When SiO2 (amorphous) is measured, the ionisation energy is 9.4 eV.
Q: What does r2SCAN+D4 give for the (100) surface plane of low cristobalite (silicon(IV) oxide) (t_film = 10.1 Å)?
A: The ionization potential (IP) is 7.32 eV.

Q: What does DFT-r2SCAN give for IrPt₄ in #87?
A: The near-Fermi-level density of states (DOS, window half-width ≈ 0.4 eV) is 1.387 states/eV per atom.

Task: estimate the DFT-PBEsol result for Fe₃CoB₄ in #38.
Answer: near-Fermi-level density of states (DOS, window half-width ≈ 0.4 eV) 0.753 states/eV per atom, spin polarization P close to the Fermi level -42.01 % and largest on-site spin moment 0.999 μB

Q: What does DFT-PBEsol give for N substituting for C (next to 1 Si and 3 Ta) in TaSiC2 in P3m1 (1 in 16)?
A: The lattice parameter a is 3.202 Å, the c is 10.89 Å, the mean dopant-site bond length (CN = 4) is 2.006 Å and the relative change in volume per atom is -0.645 %.

Q: What does DFT (LDA) give for the point defect Al_Si (next to 2 Co and 2 Ni) in Co₃NiSi₈ in #2 (substituted fraction x = 1/24) (remark: doubtful: it includes the strain energy of another functional's geometry)?
A: The substitution energy E_sub is -0.01 eV.

Q: What does PET-MAD-S 1.6+D3(BJ) (machine-learned potential) give for ordered HgTe₀.₂₅Se₀.₇₅ in #215?
A: The bulk modulus is 46 GPa.

Q: What does SevenNet-l3i5 (machine-learned potential) give for the point defect Y_In[0] in Y₂InN₃ in #139 (30-atom supercell, referenced to the pure elements)?
A: The defect formation enthalpy ΔHf is -4.01 eV.

In the lab, Cu2SnS3 (Cc) shows an ionisation energy of 5.18 eV (powder, photoemission yield spectroscopy).
Q: What does DFT-r2SCAN give for the (010) surface of Cu2SnS3 in Cc (17.5 Å film)?
A: The ionization potential (IP) is 5.01 eV.